DFT results

Y2HfS5 (space group Pnma) was studied in r2SCAN+rVV10, where its volume equals 20.0 Å3/atom. Measurements on it find a volume of 19.96 Å³/atom (diffraction). Within r²SCAN, orthorhombic Rh₁₆TaW₇O₄₈ (space group Fmmm) is found to have a volume of 10.8 Å3/atom.